Computed values

When Pt on the Co site ($\mathrm{Pt_{Co}}$) in skutterudite cobalt triphosphide (1/8 substitution) is calculated with GGA-PBEsol, the unit-cell edge length a is 7.699 Å, the average nearest-neighbor distance at the 6-coordinate dopant site is 2.341 Å and the relative change in mean atomic volume is 2.382 %.
We ran GGA-PBEsol on LiNbO3-type zinc metatitanate in R3c and found that its average volume per atom is 10.2 Å3/atom.
Experiment gives bulk Sc2Se3 (Fddd) a band gap of 2.13 eV. We ran HSE on a (010) slab of Sc$_2$Se$_3$ (scandium(III) selenide) in Pnma (3.8 Å thick) and found that its computed smallest valence-to-conduction band gap at the same k-point is 3.197 eV.
When a (110) slab of chalcopyrite copper indium diselenide (8.3 Å thick) is calculated with GGA-PBE, the surface formation energy is 0.32 J m⁻².
When CNTa$_4$ in P$\bar{3}$m1 is calculated with SCAN, the density of states within about 0.4 eV of the Fermi energy is 0.346 states/eV per atom.
We ran r²SCAN on a neutral H vacancy (site 2 of 2) in H4NF in P63mc (36-atom cell) and found that its total spin magnetic moment of the cell is 1.001 Bohr magnetons.
When Bi$_3$Sr$_4$ in I$\bar{4}$3d is calculated with DFT-LDA (remark: doubtful), the density of states within about 0.4 eV of the Fermi energy is 0.530 states/eV per atom.
When a (110) slab of L21 Co$_2$SnTi (8.5 Å thick) is calculated with DFT-LDA, the density of states within about 0.2 eV of the Fermi energy is 0.900 states/eV per atom, the spin polarization near the Fermi level is 0.09 % and the largest local magnetic moment (spin contribution) is 0.217 Bohr magnetons.
When an isolated sheet of Hf$_3$SSe$_5$ in Cm (thickness of 3 layers) is calculated with GGA-PBE, the computed smallest valence-to-conduction band gap at the same k-point is 0.921 eV.
Experimentally, PbSe (Fm-3m) has an electron affinity of 4.2 eV. When a (110) slab of rock-salt lead selenide (11.0 Å thick) is calculated with AM05, the EA is 4.30 eV.
We ran AM05 on Nb substituting for Ti (site 1 of 3) in Ti5Al2C3 in R-3m (20% Nb) and found that its density of states within about 0.4 eV of the Fermi energy is 0.370 states/eV per atom.
Measurements on GaTe0.5Se0.5 (alloy, monoclinic, C2/m) find a band gap of 1.8 eV (nanostructure, photoluminescence). When an isolated sheet of Ga$_2$SeTe in R3m (layer number N = 1) is calculated with HSE, the computed smallest valence-to-conduction band gap at the same k-point is 2.062 eV.
We ran r²SCAN on CdInGaSe4 in I-4 and found that its E$_f$ is -0.74 eV per atom.
When C15 Au$_2$Bi is calculated with r²SCAN (remark: doubtful), the density of states within about 0.4 eV of the Fermi energy is 0.212 states/eV per atom.
When P substituting for O (next to 1 Hf and 2 Ti) in Hf3Ti3N4O6 in Amm2 (1 in 18) is calculated with r2SCAN+D3(BJ), the total spin magnetic moment of the cell is 1 Bohr magnetons and the largest local magnetic moment (spin contribution) is 0.291 Bohr magnetons.
We ran LAK on a (100) slab of LaCuOSe (lanthanum copper oxyselenide) in P4/nmm (8.0 Å thick) and found that its EA is 2.00 eV.